According to r²SCAN+U, Fe₃Ba₂NaO₇ (P4̄2₁m, No. 113) has a shear elastic modulus of 32 GPa and a Young's modulus E of 87 GPa.

At the DFT (r2SCAN) level, L21 SnFeNi₂ shows a shear elastic modulus of 45 GPa and a Young's modulus E of 124 GPa.

According to r²SCAN+rVV10, AgIn2SbTe2 (I-4m2) has a shear elastic modulus of 16 GPa and a Young's modulus E of 43 GPa.

In the lab, MnTe (F-43m) shows a Young's modulus of 34 GPa (film, nanoindentation on the). According to DFT (r2SCAN), MnTe (F4̄3m, No. 216) has a shear elastic modulus of 12 GPa and a Young's modulus E of 34 GPa.

According to r²SCAN+U, MnCoO₂ (Pna2₁, No. 33) has a shear elastic modulus of 30 GPa and a Young's modulus E of 83 GPa.

According to DFT (r2SCAN), Fe₅CrTi₆N₂ (R3̄m, No. 166) has a shear elastic modulus of 117 GPa and a Young's modulus E of 286 GPa.

According to DFT (r2SCAN), MoInO₃ (P1̄, No. 2) has a shear elastic modulus of 66 GPa and a Young's modulus E of 178 GPa.

According to DFT (r2SCAN), V₃O₇ (C2/c, No. 15) has a shear elastic modulus of 54 GPa and a Young's modulus E of 142 GPa.

According to r²SCAN+U+rVV10, perovskite CuSeO₃ (Pnma, No. 62) has a shear elastic modulus of 44 GPa and a Young's modulus E of 110 GPa.

According to DFT (r2SCAN), Mo₂VLiN₄ (Pnnm, No. 58) has a shear elastic modulus of 183 GPa and a Young's modulus E of 446 GPa.

At the DFT (r2SCAN) level, MnTi₇C₈ (Fm3̄m, No. 225) shows a shear elastic modulus of 195 GPa and a Young's modulus E of 469 GPa.

At the DFT (r2SCAN) level, Mn2Al2O7 (P2/m) shows a shear elastic modulus of 110 GPa and a Young's modulus E of 282 GPa.

According to r²SCAN+rVV10, TiGa₂S₄ (P3̄m1, No. 164) has a shear elastic modulus of 23 GPa and a Young's modulus E of 58 GPa.

According to DFT (r2SCAN), Cr₄CH₂ (Pbam, No. 55) (spin-paired calculation) has a shear elastic modulus of 178 GPa and a Young's modulus E of 441 GPa.

According to r²SCAN+U, Li₂Cr₂B₄O₁₂H₃ (P1, No. 1) has a shear elastic modulus of 52 GPa and a Young's modulus E of 129 GPa.

At the r²SCAN+U level, NiSiB₂O₆ (C2/c, No. 15) shows a shear elastic modulus of 137 GPa and a Young's modulus E of 340 GPa.

According to r²SCAN+rVV10, MgYAsSe (Pmmn, No. 59) has a shear elastic modulus of 46 GPa and a Young's modulus E of 114 GPa.

According to r²SCAN+rVV10, Cr₂SrTe₄ (Imma, No. 74) has a shear elastic modulus of 26 GPa and a Young's modulus E of 65 GPa.

According to DFT (r2SCAN), CrMoB₄ (P3m1, No. 156) has a shear elastic modulus of 225 GPa and a Young's modulus E of 530 GPa.

At the r²SCAN+U level, LiFeSO₄F (P1̄, No. 2) shows a shear elastic modulus of 34 GPa and a Young's modulus E of 89 GPa.

According to DFT (r2SCAN), BiCrTb₃Nd₃Te (P6̄, No. 174) has a shear elastic modulus of 30 GPa and a Young's modulus E of 76 GPa.

At the DFT (r2SCAN) level, Y9Sb7O24 (R3m) shows a shear elastic modulus of 47 GPa and a Young's modulus E of 119 GPa.

Measurements on AgBr (Fm-3m) find a Young's modulus of 25.3 GPa. Measurements on AgBr (rock salt, Fm-3m) find a shear modulus of 8.89 GPa (298 K, Hill average of single-crystal constants, ultrasonic pulse). According to DFT (r2SCAN), wurtzite AgBr (P63mc) has a shear elastic modulus of 2 GPa and a Young's modulus E of 7 GPa.

At the DFT (r2SCAN) level, Y12Fe2Ru3Pb (Immm) shows a shear elastic modulus of 29 GPa and a Young's modulus E of 76 GPa.

According to r²SCAN+rVV10, Ga₂ZnTe₄ (Pc, No. 7) has a shear elastic modulus of 22 GPa and a Young's modulus E of 55 GPa.

At the DFT (r2SCAN) level, SnLa₂BaTe₂ (C2/c, No. 15) shows a shear elastic modulus of 24 GPa and a Young's modulus E of 60 GPa.

At the DFT (r2SCAN) level, VBe12 (I4/mmm) shows a shear elastic modulus of 154 GPa and a Young's modulus E of 334 GPa.

According to DFT (r2SCAN), 3R-ZrCl₂ (R3m, No. 160) has a shear elastic modulus of 18 GPa and a Young's modulus E of 45 GPa.

At the r²SCAN+U level, Mn2O(SO4) (I41/amd) shows a shear elastic modulus of 40 GPa and a Young's modulus E of 107 GPa.

At the DFT (r2SCAN) level, Zn2RhO4 (Imma) shows a shear elastic modulus of 57 GPa and a Young's modulus E of 154 GPa.

At the r²SCAN+U level, Cs3FeI3Br2F (Pc) shows a shear elastic modulus of 4 GPa and a Young's modulus E of 11 GPa.

At the DFT (PBEsol) level, Nb16CrAl7C8 (P-6m2) shows a shear elastic modulus of 114 GPa and a Young's modulus E of 282 GPa.